First-principles data

Ag2S4O13 (C2)
functional: HSE06
calculated minimum direct energy gap: 5.12 eV

CaLu2O4 (P2/m)
functional: r²SCANh
calculated band-gap energy: 4.24 eV

RbNb2O4 (Cmc21)
functional: PBEsol
enthalpy of formation: -2.46 eV per atom

Ta5ReB4 (P4/m)
functional: PBE
incompressibility: 285 GPa

Sc2Ni2Sn (P4/mbm)
functional: r2SCAN
calculated band-gap energy: 0.00 eV

RbCd2Bi2 (Pnma)
functional: LDA
atomic volume: 31.2 Å^3/atom

NaSr2OsO6 (P21/c)
functional: a test of r²SCAN's magnetic order (no splitting calculated)
average altermagnetic splitting ⟨ΔE⟩ from HSE06: 0.000 eV

Cs2SnI4 (Cmce)
functional: HSE06
calculated band-gap energy: 1.33 eV

NbOs2Ir (Cmcm)
functional: r2SCAN
total magnetic moment per atom: 0.00 μB/atom

NbS2Br2 (C2/m)
functional: PBE
atomic volume: 29.8 Å^3/atom

NaPt3B (P6/mmm)
functional: r2SCAN
atomic volume: 14.8 Å^3/atom
experiment: volume 14.67 Å³/atom (diffraction)

KBaYF6 (F-43m)
functional: r2SCAN
enthalpy of formation: -3.92 eV per atom

MnReO4 (P-1)
functional: r²SCAN+U
atomic volume: 11.4 Å^3/atom

Mg2Ti3NbSn2 (Pmm2)
functional: r2SCAN
enthalpy of formation: -0.17 eV per atom

K3P (P-3c1)
functional: HSEsol
calculated band-gap energy: 0.84 eV

RbCr2F6 (Fd-3m)
functional: PBE
enthalpy of formation: -2.60 eV per atom

matlockite-type BaIF (P4/nmm)
functional: PBE0
total magnetic moment per atom: 0.00 μB/atom

BaEr3O4N (Cmc21)
functional: PBE
remark: 4f moments left out
total magnetic moment per atom: 0.00 μB/atom

CrSi (P213), spin polarisation off
functional: r2SCAN
mass per unit volume: 5.62 g/cm^3
E_coh: 4.20 eV per atom
electronic density of states at the Fermi level N(EF): 0.96 per eV per atom
experiment: CrSi (B20, P213): density 5.38 g/cm³

AcGeN (C2/m)
functional: r²SCAN+rVV10
total magnetic moment per atom: 0.00 μB/atom

LiCaF3 (R3c)
functional: r2SCAN
atomic volume: 11.4 Å^3/atom

Cs2MnPdBr6 (Fm-3m)
functional: r²SCAN+U+rVV10
total magnetic moment per atom: 0.30 μB/atom

TaOCl2 (Pmmn)
functional: r²SCAN+rVV10
total magnetic moment per atom: 0.00 μB/atom

BaAgCuO4 (Amm2)
functional: r²SCAN+rVV10
mass per unit volume: 5.51 g/cm^3
formation energy with respect to competing phases: 58 meV/atom
E_coh: 4.23 eV per atom